Computed values

compound, space group, system, theory, remark, result, experiment
Sn4HfS4Se6, P3m1, -, r2SCAN, doubtful: it includes the strain energy of another functional's geometry, formation energy per atom -0.7 eV per atom, -
Nb2IrCo, R-3m, -, HSE12s, -, DOS near E_F (about ±0.4 eV) 0.653 states/eV per atom; spin polarization around the Fermi energy -7.64 %; maximum site-projected spin moment 2.117 Bohr magnetons, -
Ga2SbAs, P1, "ordering with Cm symmetry, 58% of pairs unlike", HSE06, -, calculated E_gap 0.5 eV, "GaAs0.5Sb0.5 (alloy, F-43m): band gap 0.81 eV"
PtZn8, I4/mmm, -, PBEsol, -, DOS near E_F (about ±0.2 eV) 0.251 states/eV per atom, -
HfCoGa2, Cmcm, -, vdW-DF2, -, volume per atom 16 Å3/atom, HfCoGa2 (I4mm): volume 15.17 Å³/atom (diffraction)
Sc2PSbO8, Cmmm, -, PBEsol, -, formation energy per atom -2.5 eV per atom, -
TaNi5, F-43m, -, HSE06, -, DOS near E_F (about ±0.2 eV) 0.435 states/eV per atom, -
VMnPd6, P4/mmm, -, OFR2, -, volume per atom 14 Å3/atom, -
Mn2HfMoO8, Cmmm, -, MACE-MPA-0 (machine-learned potential), -, compression modulus 147 GPa, -
Cd3HgS2Se2, R3m, -, PET-OMat-S (machine-learned potential), -, formation energy per atom -0.5 eV per atom, -
TiCr2, Fd-3m, uniaxially strained by +1.2% along [111], PET-OMAD-S (machine-learned potential), -, elastic strain energy 0.756 meV/atom; uniaxial tensile stress (negative in compression) 1.655 GPa, -
YCuSi, P4/nmm, under 1.5 GPa pressure, AM05, -, DOS near E_F (about ±0.2 eV) 0.395 states/eV per atom, -
Sn2VMo2Se10, P-3m1, at the lattice parameters of Sn2VMo2S10, rVV10, -, mean distance to the closest neighbouring atom 2.597 Å; mean distance d_avg of the 3 nearest atoms from the Se site 2.598 Å, -
anti-rutile Ti2N, -, +3% [110]/[001] shear strain, GFN1-xTB (tight binding), -, elastic strain energy 2.943 meV/atom; shear stress σ_s 2.526 GPa, -
Cs2NaIrO6, Fm-3m, -, TASK, -, calculated E_gap 0.8 eV, -
Co4LiIn3, P4/mmm, -, PBEsol, -, compression modulus 126 GPa, -
Ta4Cu5, I4/mmm, -, PET-OMat-S (machine-learned potential), -, wavenumber of the lowest-lying optical phonon at the Brillouin zone centre (negative if imaginary) 76.27 cm-1, -
In5Al3As4Sb4, R3m, -, HSE06, -, calculated E_gap 0.2 eV, -
Pb3SnS2Se2, Pmm2, -, MACE-MPA-0 (machine-learned potential), -, formation energy per atom -0.5 eV per atom, -
SnS2, R-3m, uniaxially strained by -1.2% along [1-100], B1WC, -, calculated E_gap 2.1 eV, SnS2 (P-3m1): band gap 2.1 eV (n-type)
Ba2Zn2Ge, C2/c, -, PBEsol, -, volume per atom 27 Å3/atom, -
ZnTe, F-43m, +2.25% shear strain between [110] and [001], HSE06, -, calculated minimum direct band gap 2.069 eV; hole effective mass (harmonic mean over directions) 0.234 mₑ; elastic strain energy 0.988 meV/atom; shear stress σ_s 0.705 GPa, "unstrained ZnTe (F-43m): hole mass 0.65 m_e (298 K); unstrained ZnTe (cubic, F-43m): band gap 2.26 eV (300 K)"
chrysene (C18H12), -, -, SCAN+rVV10, -, hole effective mass (harmonic mean over directions) 1.959 mₑ, -
Nb3WTi2C6, C2/m, -, SevenNet-0 (machine-learned potential), -, formation energy per atom -0.6 eV per atom, -